DFT results

## trigonal CdHgTe2 (P3m1), -1% [11-20] uniaxial strain
DFT-r2SCAN results
softest optical mode frequency at q = 0 (negative if unstable): 22.01 1/cm

## trigonal W3NbS6Se2 (P3m1)
GFN1-xTB (tight binding) results
softest optical mode frequency at q = 0 (negative if unstable): 10.77 1/cm

## In2GaAlSb4 (P-42m)
DFT-PBE results
softest optical mode frequency at q = 0 (negative if unstable): 38.00 1/cm

## BiAlO3 (R3m)
PBE+D3(BJ) results
softest optical mode frequency at q = 0 (negative if unstable): 107.2 1/cm
ε_∞ (isotropic average): 6.054
n_∞ (orientational average): 2.460
birefringence n_∥ − n_⊥ relative to the optic axis: -0.104

## WMoSe4, 2D form, under an in-plane biaxial strain of +1%
DFT-r2SCAN results
softest optical mode frequency at q = 0 (negative if unstable): 101.5 1/cm

## LaRu2FeO6 (R3)
PET-OMat-S (machine-learned potential) results
softest optical mode frequency at q = 0 (negative if unstable): 81.16 1/cm

## monoclinic AsSbSeTe2 (P21/m)
PET-OMAD-S+D3(BJ) (machine-learned potential) results
softest optical mode frequency at q = 0 (negative if unstable): 53.55 1/cm

## tetragonal Al3In (I4/mmm), +1% biaxial strain parallel to (001)
DFT-PBEsol results
remark: doubtful: the k-mesh, or the interpolation on it, may be too coarse
softest optical mode frequency at q = 0 (negative if unstable): 130.7 1/cm

## monoclinic Sc3InGaN5 (Cm)
PET-OMat-S (machine-learned potential) results
softest optical mode frequency at q = 0 (negative if unstable): 99.96 1/cm

## rutile HfO2 (P42/mnm), +1.5% biaxial strain in the (001) plane
PET-OMat-S (machine-learned potential) results
softest optical mode frequency at q = 0 (negative if unstable): 94.61 1/cm

## Ga3AsSb2 (I-4m2)
PET-MAD-S 1.6 (machine-learned potential) results
softest optical mode frequency at q = 0 (negative if unstable): 63.63 1/cm

## tetragonal CoZrP2 (P4/nmm), +3% [001] uniaxial strain
DFT-PBE results
softest optical mode frequency at q = 0 (negative if unstable): 94.57 1/cm

## tetragonal ZnCdO2 (P4/mmm), +1.2% biaxial strain parallel to (100)
DFT-PBEsol results
softest optical mode frequency at q = 0 (negative if unstable): -118.8 1/cm

## tetragonal MnFe (P4/mmm), +2.4% [001] uniaxial strain
DFT-PBEsol results
remark: doubtful
softest optical mode frequency at q = 0 (negative if unstable): 157.9 1/cm

## rhombohedral SiGe (R-3m), -1.5% biaxial strain in (11-20), no Poisson relaxation
GFN1-xTB (tight binding) results
softest optical mode frequency at q = 0 (negative if unstable): 59.41 1/cm

## HgSiCSe, 2D form
DFT-PBE results
softest optical mode frequency at q = 0 (negative if unstable): 46.72 1/cm

## orthorhombic HfNb2TaSi4 (Pmm2)
PET-MAD-S 1.6 (machine-learned potential) results
softest optical mode frequency at q = 0 (negative if unstable): -59.13 1/cm

## zinc-blende cadmium telluride, -1.6% [001] uniaxial strain
PW91 results
softest optical mode frequency at q = 0 (negative if unstable): 142.0 1/cm

## trigonal CdZrCSe (P3m1), -2% [0001] uniaxial strain
SevenNet-l3i5 (machine-learned potential) results
softest optical mode frequency at q = 0 (negative if unstable): 69.07 1/cm

## alpha-cristobalite SiO2 (P41212), -1.2% uniaxial strain along [100]
DFT-PBEsol results
softest optical mode frequency at q = 0 (negative if unstable): 40.53 1/cm
ε_∞ (isotropic average): 2.272
n_∞ (orientational average): 1.507
lab value: unstrained SiO2 (P43212): electronic permittivity = 2.202 (along c); unstrained SiO2 (cristobalite, P41212): refractive index = 1.49 (at 589 nm, average index)

## trigonal MnPtNi (P3m1)
MACE-MPA-0 (machine-learned potential) results
remark: not the ground state
softest optical mode frequency at q = 0 (negative if unstable): 79.75 1/cm

## LiAlPtSn (F-43m)
DFT-PBEsol results
softest optical mode frequency at q = 0 (negative if unstable): 117.7 1/cm

## orthorhombic HfSnZr2O6Te2 (Fmm2)
SevenNet-0 (machine-learned potential) results
softest optical mode frequency at q = 0 (negative if unstable): 13.55 1/cm

## CrN (P-6m2)
MACE-MPA-0 (machine-learned potential) results
softest optical mode frequency at q = 0 (negative if unstable): 306.7 1/cm

## InGaAsSb (Pmm2), +3% biaxial strain in the (001) plane, other dimensions held
DFT-PBEsol results
softest optical mode frequency at q = 0 (negative if unstable): 52.79 1/cm

## monoclinic Pt3PdSi4 (Pm)
DFT (LDA) results
softest optical mode frequency at q = 0 (negative if unstable): 42.07 1/cm

## K2Ag2SeTe (P4mm), +1.6% uniaxial strain along [001]
DFT-PBEsol results
softest optical mode frequency at q = 0 (negative if unstable): 21.13 1/cm

## WS2, sheet, on the lattice of WSe2
DFT-r2SCAN results
softest optical mode frequency at q = 0 (negative if unstable): 277.2 1/cm

## willemite-II silicon nitride
DFT-PBEsol results
softest optical mode frequency at q = 0 (negative if unstable): 272.7 1/cm
ε_∞ (isotropic average): 4.742
lab value: Si3N4 (amorphous): electronic permittivity = 3.8

## monoclinic LiAsI4 (C2/m)
r2SCAN+D3(BJ) results
softest optical mode frequency at q = 0 (negative if unstable): -37.96 1/cm

## BO2N, 2D form, uniaxial strain ε_yy = +1%, y in-plane and ⊥ shortest lattice vector
rev-vdW-DF2 results
softest optical mode frequency at q = 0 (negative if unstable): 190.8 1/cm

## trigonal ZnNiBi2 (P-3m1)
MACE-MPA-0 (machine-learned potential) results
softest optical mode frequency at q = 0 (negative if unstable): 70.98 1/cm